Calculated properties

| formula | space group | case | measured | functional | remark | work function Φ [eV] |
|---|---|---|---|---|---|---|
| SnFeAs | Pmn2_1, #31 | (100)-oriented surface, 4.5 Å film | - | PBEsol | doubtful | 4.4 |
| ordered Ta0.5Nb0.5 | Cmmm, #65 | (010)-oriented surface, 13.9 Å film | - | optB88-vdW | - | 5.0 |
| Al3Co | R-3m, #166 | (11-20)-oriented surface, 4.2 Å film | - | PBEsol | - | 4.2 |
| NbSiAs | - | (100)-oriented slab, about 10 Å thick, with Sn for the outermost As | - | PBE | - | 4.4 |
| HfNb2O6 | P4_2/mnm, #136 | (001)-oriented surface, 13.4 Å film | - | PBEsol | doubtful: the cells may differ in a second way, such as a distortion that only some of them made, so their differences needn't come from the stated change | 3.5 |
| Fe2PtNi | Pmmm | (110) surface, 6.3 Å film | - | LDA | - | 5.4 |
| MoTaSe4 | - | 2D sheet | - | PBE | - | 5.4 |
| MnCuSrAs2 | I-4m2, #119 | (100)-oriented surface, 4.0 Å film | - | PBEsol | - | 4.1 |
| CrSr3N3 | P6_3/m, #176 | (0001)-oriented surface, 13.1 Å film | - | PBEsol | doubtful | 2.5 |
| MnP-type nickel monosilicide | - | (100)-oriented surface, 7.6 Å film | NiSi (Pnma): work function 4.82 eV | PBEsol | - | 4.9 |
| NiPdGe2 | P2_1/m, #11 | (010)-oriented surface, 7.1 Å film | - | PBE | - | 4.5 |
| LiAg | - | (110) film, about 11 Å thick, with Y for the outermost Li | - | PBEsol | - | 3.0 |
| alpha-bismuth | - | (11-20)-oriented surface, 11.5 Å film | Bi (R-3m): work function 4.22 eV (photoelectric) | LDA | - | 4.3 |
| B2 PdCu | Pm-3m | (110) surface, 14.7 Å film | - | PBEsol | - | 5.2 |
| NiTi | P21/m | (010) surface, 6.0 Å film | - | PBEsol | - | 4.3 |
| MoP | P-6m2 | (11-20) surface, 9.6 Å film | - | PBEsol | - | 4.6 |
| Janus PtSSe | P3m1 | sheet, 5 layers | - | LDA | doubtful | 5.8 |
| rhombohedral graphite (carbon) | - | 2D sheet, 4 layers | C (bilayer graphene, P63/mmc): work function 4.37 eV (few layers, film, 2 layers, 300 K, scanning Kelvin probe microscopy with gold-calibrated tip) | LDA | doubtful | 4.5 |
| rutile vanadium dioxide | P4_2/mnm, #136 | (001)-oriented surface, 7.0 Å film | VO2 (P21/c): work function 4.81 eV | PBEsol | - | 4.8 |
| RuGe | Pm-3m, #221 | (110)-oriented surface, 12.7 Å film | - | r2SCAN | doubtful | 4.8 |
| strontium subnitride | R-3m, #166 | (11-20)-oriented surface, 3.8 Å film | - | LDA | doubtful | 2.0 |
| NiFeB | Ima2, #46 | (010)-oriented surface, 10.0 Å film | - | LDA | - | 3.9 |
| MoW2Si6 | C222, #21 | (001)-oriented surface, 13.2 Å film | - | PBEsol | - | 4.3 |
| B33 NiZr | - | (001)-oriented surface, 12.2 Å film | - | r2SCAN | - | 3.9 |
| AgAl3 | Pm-3m, #221 | (111)-oriented surface, 11.6 Å film | - | r2SCAN | - | 4.0 |
| Fe2Cr | Fmmm, #69 | (001)-oriented surface, 5.9 Å film | - | PBEsol | not the ground state | 4.8 |
| Y4C4IBr3 | - | sheet | - | r2SCAN | doubtful | 4.4 |
| PtZrS2Se2 | - | S-site I (I_S) (next to 1 Pt and 2 Zr) in a sheet, 25% I | - | PBEsol | doubtful | 5.3 |
| FeB-type titanium monosilicide | Pnma, #62 | (100)-oriented surface, 13.1 Å film | - | WC | - | 2.9 |
| Si2CGe | P3m1, #156 | (11-20)-oriented surface, 8.5 Å film | - | PBEsol | - | 4.4 |
| Ba122 | - | (101)-oriented slab, about 8 Å thick, with Bi for the outermost As | - | PBE | doubtful: the cells may be in different spin or electronic states, so their differences needn't come from the stated change | 3.5 |
| NiTiSi2 | Pmn2_1, #31 | (100)-oriented surface, 5.7 Å film | - | PBEsol | - | 4.5 |